First-principles data

Formula  Symmetry  Case  Method  Remark  Result  experiment
clinopyroxene magnesium metagermanate  C2/c  +4.5% strain applied along the [001] axis  PBE  -  volume per atom 11.6 Å³/atom  unstrained MgGeO3 (C2/c): volume 10.88 Å³/atom (293 K, diffraction)
ZnTlGaO4  R3m  +1% uniaxial strain along [11-20]  PBE  -  lattice parameter a 3.427 Å; unit-cell parameter c 26.21 Å; mass per unit volume 7.487 g/cm^3; average distance from each atom to its closest neighbor 2.021 Å; shortest bond length from Zn to its first coordination sphere 2.003 Å; distance from zinc to the furthest atom in its first coordination sphere 2.045 Å  -
AlB2  P6/mmm  -  r2SCAN  -  volume per atom 8.5 Å³/atom  -
delafossite CuInO2  R-3m  -  PBE+D3(BJ)  -  B_0 121 GPa  -
NiPd  C2/m  -  PBE  -  shortest interatomic distance involving Pd 2.595 Å  -
NbMoS4  P-6m2  -1% uniaxial strain along [11-20]  LDA  -  electronic density of states near the Fermi level (within about 0.2 eV) 0.429 states/eV per atom  -
CsRbI2  P-3m1  -  MACE-MPA-0 (machine-learned potential)  without LO-TO splitting  highest Γ-point phonon frequency 75 1/cm  -
Sn2ZrHfS8  C2/m  +1% strain applied along the [010] axis  r2SCAN  -  lattice parameter a 12.76 Å; b-axis length 7.417 Å; unit-cell parameter c 7.340 Å; mass per unit volume 4.438 g/cm^3; average distance from each atom to its closest neighbor 2.557 Å; shortest bond length from Zr to its first coordination sphere 2.570 Å  -
BaTiO3 (barium titanate)  Amm2  -  LDA  doubtful: it includes the strain energy of another functional's geometry  total energy with respect to the R3m structure -0.01 meV per atom  -
TlIn  Fd-3m  -  PBEsol  -  electronic density of states near the Fermi level (within about 0.4 eV) 0.539 states/eV per atom  -
HfMgSi2O7  C2  -  PBE  -  lattice parameter a 6.578 Å; b-axis length 8.512 Å; unit-cell parameter c 4.761 Å; mass per unit volume 4.757 g/cm^3; average distance from each atom to its closest neighbor 1.717 Å; conventional unit-cell parameter β 103.7 °  -
HfGe3Si2N8  Pm  -  PET-MAD-S 1.6 (machine-learned potential)  -  enthalpy of formation -0.74 eV/atom  -
NbZrSe4  P-3m1  -  LDA  -  electronic density of states near the Fermi level (within about 0.2 eV) 0.483 states/eV per atom  -
Ni2PCl  P-4m2  ε_biax = +1% in the (001) plane  PBE  -  E_strained − E_unstrained 0.766 meV per atom; mean in-plane stress σ_∥ (positive = tensile) 0.924 GPa  -
SnGeSi  P-3m1  -2.25% uniaxial strain along [11-20]  LDA  -  electronic density of states near the Fermi level (within about 0.2 eV) 0.070 states/eV per atom  -
Ru  Fm-3m  -  LDA  -  volume per atom 13.1 Å³/atom  Ru (P63/mmc): volume 13.57 Å³/atom (diffraction)
Mn2CoNiSb2  R3m  at 12 GPa  PBEsol  -  volume per atom 14.8 Å³/atom  -
Fe3Li3Se4  Cm  -  PBEsol  -  electronic density of states near the Fermi level (within about 0.2 eV) 0.839 states/eV per atom; spin polarization ratio near the Fermi energy -15.97 %; maximum site-projected spin moment 2.680 Bohr magnetons  -
Na5Cl4Br  R-3m  ε_biax = -1.2% in the (0001) plane  LDA  -  directional harmonic mean hole mass ⟨1/m_h*⟩⁻¹ 1.033 m_e; E_strained − E_unstrained 0.980 meV per atom; mean in-plane stress σ_∥ (positive = tensile) -0.623 GPa  -
SnPd2Ge  Pmn2_1  -2% strain applied along the [100] axis  rVV10  -  volume per atom 18.8 Å³/atom  -
SnGeS4  I-4  +2.4% uniaxial strain along [100]  mBJ  doubtful  directional harmonic mean hole mass ⟨1/m_h*⟩⁻¹ 0.877 m_e  -
Ti2Pt2GeSi  R3m  +2% biaxial strain in the (11-20) plane, other dimensions held  GLLB-SC  doubtful  electron effective mass m* 0.60 m_e  -
Al8CuRh2Co  Cmmm  -3% biaxial strain parallel to (100), zero out-of-plane strain  PBE  -  calculated bandgap 0.00 eV  -
InRh2La2  P4/mbm  -  r2SCAN  -  enthalpy of formation -0.80 eV/atom  -